Simulation summary

According to HSE06, In3AsSb2(010) surface [Imm2, No. 44] (6.8 Å film) has an IP of 5.11 eV.
At the PBEsol+D3(BJ) level, ZnSnS3 [R3c] shows a calculated largest energy gap near the Fermi level of 0.223 eV and a calculated gap between the highest occupied and lowest unoccupied levels of 0.223 eV.
At the PBE+D3 level, InGaAl2Sb4(010) surface [Cm, No. 8] (6.6 Å film) shows an IP of 4.60 eV.
At the LDA level, ZrCoNiSi2(100) surface [I-4m2, No. 119] (5.6 Å film) shows a work function Φ of 4.71 eV.
According to r²SCAN, a chromium substitutional on tungsten in WMo2 [P-3m1, No. 164] (1 in 9) has a unit cell dimension a of 4.454 Å, a c-axis lattice parameter of 2.727 Å, an avg. dopant–NN distance (8 neighbors) of 2.701 Å and a relative change in volume per atom of -0.981 %.
At the HSE03 level, a neutral S-on-Se antisite in a sheet of HfSSe (under +2.4% of biaxial strain in its plane, 36-atom cell) (remark: doubtful) shows an IP of 6.50 eV.
When undoped Si (diamond cubic, Fd-3m) is measured, the band gap is 1.1 eV. At the SCC-DFTB (tight binding) level, a substitutional arsenic impurity (site 4 of 4) in silicon [P-1, No. 2] (1 in 32) shows a calculated largest energy gap near the Fermi level of 0.781 eV and a calculated gap between the highest occupied and lowest unoccupied levels of 0.000 eV.
According to r²SCAN, PtCu2 [P21/m, No. 11] has a unit cell dimension a of 4.462 Å, a cell parameter along the b axis of 2.718 Å, a c-axis lattice parameter of 6.417 Å, a ρ of 13.75 g/cm^3, an average nearest-neighbor distance of 2.565 Å and a conventional unit-cell parameter β of 91.06 degrees.
According to HSE06@PBE, a neutral Lu-on-Y antisite (site 3 of 3) in La2Y3LuO9 [Cm] (30-atom cell) has a calculated largest energy gap near the Fermi level of 5.423 eV and a calculated gap between the highest occupied and lowest unoccupied levels of 5.423 eV.
At the PBEsol level, the (11-20) surface of ScInGaN3 [P3m1] (7.9 Å film) shows a surface energy per unit area of 2.07 J/m2.
According to LDA, AlNbN2(11-20) surface [R-3m, No. 166] (4.3 Å film) has a DOS within ~0.2 eV of E_F of 0.342 states/eV per atom.
At the LDA level, a cadmium substitutional on indium (site 2 of 2) in In2BAlN4 [I-4, No. 82] (1 in 10) (remark: doubtful: the moment doesn't fit the electron count, so bands are partly filled on this k-mesh) shows a calculated largest energy gap near the Fermi level of 1.210 eV and a calculated gap between the highest occupied and lowest unoccupied levels of 0.000 eV.